DFT results

Task: estimate the PBEsol result for the scandium yttrium indium nitride Sc2YInN4 in #25.
Answer: bulk modulus B 189 GPa

Task: estimate the r2SCAN result for the copper niobium oxide CuNbO3 in #148.
Answer: relative energy E_rel (reference: R-3c structure) 25.79 meV per atom

Task: estimate the r2SCAN result for PdCo3 intermetallic in #221.
Answer: magnetization M 1.52 μB/atom

In the lab, MgSiN2 (Pna21) shows a band gap of 5.6 eV (X-ray emission and absorption).
Q: What does HSE06@PBE give for orthorhombic magnesium silicon nitride?
A: The calculated bandgap energy is 5.35 eV.

Q: What does PBEsol give for Hg2Zn4Se3Te3 in #156 (remark: without LO-TO splitting)?
A: The maximum zone-center phonon frequency (no LO-TO splitting) is 227 cm⁻¹.

Q: What does PBE+D3(BJ) give for GeSc2Se2Te2 in R-3m (at 4 GPa)?
A: The calculated bandgap energy is 0.00 eV.

Experimentally, CuCl (F-43m) has a band gap of 3.4 eV (direct).
Task: estimate the B3LYP result for beta-cuprous chloride.
Answer: calculated bandgap energy 2.11 eV

Experimentally, BaTiO3 (Amm2) at ambient pressure has a volume of 12.85 Å³/atom (diffraction).
Task: estimate the PBEsol result for BaTiO3 in Amm2 (at 9 GPa).
Answer: cell volume per atom 12.1 Å³ per atom

Task: estimate the HSE06@PBE result for the lutetium thallium telluride LuTlTe2 in #140.
Answer: calculated lowest direct bandgap 1.503 eV

Task: estimate the PBEsol result for the lanthanum scandium aluminum oxide LaScAl2O6 in #44 (at 3 GPa).
Answer: cell volume per atom 10.1 Å³ per atom

Task: estimate the GW (G0W0 from PBE) result for ordered In0.75Ga0.25Se in #156.
Answer: calculated lowest direct bandgap 0.991 eV

Task: estimate the PBEsol result for Mo3CrN4 in P2/m (+2% biaxial strain in the (001) plane) (remark: doubtful).
Answer: cell volume per atom 9.6 Å³ per atom

Task: estimate the LDA result for the bismuth indium gallium oxide BiIn2GaO6 in #146.
Answer: calculated lowest direct bandgap 2.379 eV

Task: estimate the r2SCAN result for Ta2NbVO10 in Pm (-0.8% biaxial strain in the (001) plane).
Answer: calculated lowest direct bandgap 1.896 eV

Task: estimate the PBEsol result for PbCaHf2O6 in P4/mmm.
Answer: volumetric mass density 8.532 g/cm³, average nearest-neighbour interatomic distance 2.208 angstrom, length of lattice vector a 5.777 angstrom, c lattice constant 4.084 angstrom and Pb-site bond length averaged over the 12 nearest neighbours 2.908 angstrom

Task: estimate the LDA result for YScSi2O7 in #5 (-0.75% biaxial strain in the (001) plane).
Answer: electron band mass 1.90 m_0